Calculated properties

MN12-SX predicts that r-boron nitride (under an applied pressure of 2 GPa) has a calculated Eg of 5.31 eV. In the lab, BN (3-layer polytype, R3m) at ambient pressure shows an optical gap of 5.95 eV (8 K, micro-photoluminescence).

PBEsol predicts that KAgTl2O2 (Cm) (in the unit cell of KNaTl2O2) (remark: without LO-TO splitting) has a highest Γ-point phonon frequency of 342 cm⁻¹.

r2SCAN+rVV10 predicts that P2Te2O7 (C2/m) has a calculated Eg of 1.56 eV.

r2SCAN predicts that CoNiCuSn2 (P3m1) ((11-20) biaxial strain, ε = -1%) has an a-axis length of 4.153 Å, a lattice parameter c of 5.096 Å, a volumetric mass density of 9.049 g/cm3, an average nearest-neighbour interatomic distance of 2.491 Å, a shortest Cu–X distance (X in the first shell) of 2.541 Å and a maximum first-shell bond length around copper of 2.898 Å.

PBEsol predicts that Ta2Ti3C2N3 (P3m1) has a calculated Eg of 0.00 eV.

r2SCAN+rVV10 predicts that hafnium ditelluride (P6_3mc) ((0001) biaxial strain, ε = -2%) has an ε⊥ (normal to the (0001) plane) of 1.011 %.

LDA predicts that cadmium diarsenide (I4_122) ((110) biaxial strain, ε = -4.5%) has an E_strain of 38.66 meV/atom and a half-trace of the in-plane stress tensor (compression negative) of -6.118 GPa.

r2SCAN gives Cs4AgI3 (Cmmm) (at 4 GPa) a calculated Eg^dir of 1.775 eV.

r2SCAN predicts that Sc6Ni2PdZn3 (Cmmm) has an E_f of -0.52 eV atom⁻¹.

SevenNet-0 (machine-learned potential) predicts that rock-salt ScSe (Fm-3m) has an atomic volume of 20.6 Å^3/atom. In the lab, it shows a volume of 20.09 Å³/atom (diffraction).

PET-OMAD-S (machine-learned potential) predicts that GaB2N2P (I-4m2) has an elastic stiffness constant C44 of 171.3 GPa, a νH of 0.224, a Vickers hardness (empirical model) of 20.67 GPa, a longitudinal sound velocity vl (polycrystalline) of 9.398 km s⁻¹, a transverse sound velocity vt of the polycrystalline aggregate of 5.605 km s⁻¹ and a Debye temperature derived from elastic moduli of 870.7 K.

r2SCAN gives RaZrO3 (Pm-3m) an atomic volume of 15.3 Å^3/atom.

rev-vdW-DF2 predicts that SiC (P-6m2) (-3% uniaxial strain along [0001], other dimensions held) has a calculated Eg of 1.41 eV. Experiment gives unstrained SiC (2H, P63mc) a band gap of 3.33 eV.

r2SCAN predicts that SnPb4SeTe4 (C2/m) (+2% uniaxial strain along [001], other dimensions held) has an E_strain of 2.635 meV/atom and a σ_uniaxial (tensile > 0) of 1.262 GPa.

r2SCAN predicts that La7In (Fm-3m) has a νH of 0.279, a longitudinal sound velocity vl (polycrystalline) of 2.729 km s⁻¹, a transverse sound velocity vt of the polycrystalline aggregate of 1.510 km s⁻¹ and a Debye temperature derived from elastic moduli of 154.4 K.

PBEsol gives SrPdO3 (P6_3mc) a harmonic average of the effective mass of holes over crystal directions of 2.344 m_e, a VRH shear modulus G of 18.78 GPa, a Young's modulus (Voigt–Reuss–Hill average) of 51.71 GPa, an elastic stiffness constant C11 of 114.7 GPa and an elastic stiffness constant C12 of 36.11 GPa.